Calculated properties

As measured, TeBiBr (P3m1) has a formation enthalpy of -127.2 kJ/mol (298 K, from decomposition vapour pressure data). r2SCAN+D4 predicts that TeBiBr in P3m1 has a heat of formation of -0.65 eV per atom.